HSEsol run on LaOBr [P4/nmm, #129] finished: theoretical electronic band gap = 5.1 eV; vs experiment: optical gap = 5.35 eV (powder, diffuse reflectance edge)
PBEsol run on Ga4Al3P7 [R3m, #160] finished: elastic stiffness constant C13 = 43.25 GPa, elastic stiffness constant C33 = 171.0 GPa, elastic stiffness constant C44 = 43.82 GPa, isotropic Poisson ratio (VRH) = 0.257, empirical Vickers hardness estimate = 7.500 GPa, longitudinal acoustic velocity (polycrystalline average) = 6.711 km s⁻¹
HSE06 run on BN [F-43m], +2.25% shear strain between [110] and [001] finished: average nearest-neighbor distance = 1.542 angstrom, d_min(N–first shell) = 1.542 angstrom, first-shell N bond distance (max.) = 1.573 angstrom
PBEsol run on SrCaAl4O8 [F-43m] finished: bulk modulus B = 164 GPa
PBEsol run on Ni3Fe [I4/mmm, #139] finished: magnetization M = 1.1 μ_B/atom; vs experiment: Ni3Fe (Pm-3m): saturation moment per atom = 1.183 μB (magnetic induction)
WC run on BaTa2F6 [P-31m, #162] finished: average volume per atom = 15 Å^3/atom
optB86b-vdW run on MoW3O12 [Pm, #6], (001) in-plane biaxial strain of +1.6% finished: strain-induced change in total energy = 6.317 meV/atom, average in-plane normal stress (+ tensile, − compressive) = 4.629 GPa
SevenNet-0 (machine-learned potential) run on CrB-type NbB, (001) in-plane biaxial strain of -1.6% finished: strain-induced change in total energy = 6.598 meV/atom, average in-plane normal stress (+ tensile, − compressive) = -5.801 GPa
LDA run on Cs4Ca2Te3S [Cm, #8], shear strain of +1.5% between the [001] and [010] directions finished: theoretical electronic band gap = 2.2 eV
PBEsol run on MgNb2Ru3 [P4/mmm] (remark: doubtful: the average over energy may be far from the value at the Fermi level itself, and can even change the other way) finished: electronic density of states near the Fermi level (within about 0.2 eV) = 0.422 states/eV per atom
rVV10 run on TiAs2O6F2 [P-3, #147] finished: average volume per atom = 14 Å^3/atom
PBEsol run on stannite-type Ag2ZnSnS4, (001) in-plane biaxial strain of +1.5% (remark: without LO-TO splitting) finished: top zone-centre optical mode = 321 cm^-1
LDA run on Sc2B [P-3m1, #164], using the Sc2C cell parameters (remark: without LO-TO splitting) finished: top zone-centre optical mode = 556 cm^-1
MACE-MPA-0 (machine-learned potential) run on BaLaPt4 [F-43m, #216] finished: heat of formation = -0.9 eV per atom
r2SCAN run on Cs2SrMg2S4 [C2/m, #12], (001) in-plane biaxial strain of +1.6% finished: lowest zone-centre optic mode frequency (negative when imaginary) = 37.22 cm^-1
r2SCAN run on AuInPd2 [P4/mmm, #123] finished: D_calc = 12.94 g/cm³, average nearest-neighbor distance = 2.800 angstrom, unit cell dimension a = 3.373 angstrom, cell length c = 5.918 angstrom, average Pd-site bond length (13 nearest neighbors) = 2.961 angstrom